Compound	Symmetry	Functional	Remark	Highest phonon wavenumber at q = 0 (without LO–TO splitting) [cm⁻¹]	experimental value
wurtzite CdS	P6_3mc, #186	r²SCAN0	without LO-TO splitting	305	CdS (F-43m): highest zone-centre phonon 246 cm⁻¹ (film, 4.1 nm, 100 K, in situ resonant Raman)
rock-salt AgBr	Fm-3m, #225	r²SCAN+D4	without LO-TO splitting	88	highest zone-centre phonon 79 cm⁻¹ (290 K, far-infrared reflection)
fluorite CdF2	-	r²SCAN+D3	without LO-TO splitting	318	highest zone-centre phonon 315 cm⁻¹ (300 K, Raman scattering)
rock-salt AgF	Fm-3m, #225	B3LYP	without LO-TO splitting	148	zone-centre TO phonon 176 cm⁻¹ (low temperature)
HgTe	F-43m	PET-MAD, harmonic, on a structure that the potential relaxed and DFT didn't	without LO-TO splitting	98	HgTe (zinc blende, F-43m): highest zone-centre phonon 116 cm⁻¹ (film, 1.5 K, resonant Raman scattering)
ilmenite-type MgTiO3	-	PET-OMAD, harmonic, on a structure that the potential relaxed and DFT didn't	without LO-TO splitting	695	highest zone-centre phonon 714 cm⁻¹ (powder, 293 K, Raman spectroscopy)
rock-salt NaBr	Fm-3m, #225	LAK	without LO-TO splitting	144	NaBr (Fm-3m): highest zone-centre phonon 135 cm⁻¹ (film, far-infrared transmission)
corundum-type Mg4Ta2O9	P-3c1, #165	vdW-DF2	without LO-TO splitting	770	highest zone-centre phonon 823 cm⁻¹ (powder, 84 K, Raman scattering)
zinc-blende HgSe	F-43m	r²SCANh	without LO-TO splitting	117	highest zone-centre phonon 133 cm⁻¹ (90 K, Raman scattering)
Aurivillius-phase SrBi2Nb2O9	Cmc2_1, #36	HSE06	without LO-TO splitting	904	-
GdFeO3	Pnma	PBEsol	without LO-TO splitting	558	highest zone-centre phonon 640.5 cm⁻¹ (powder, 80 K, Raman)
rhombohedral Cs4PbBr6	-	HSE06	without LO-TO splitting	120	Cs4PbBr6 (R-3c): highest zone-centre phonon 126 cm⁻¹ (film, Raman spectroscopy)